First-principles data

β-strontium bromide by optB88-vdW => average volume per atom 34 Å³/atom [experimental value: SrBr2 (P4/n): volume 32.08 Å³/atom (diffraction)]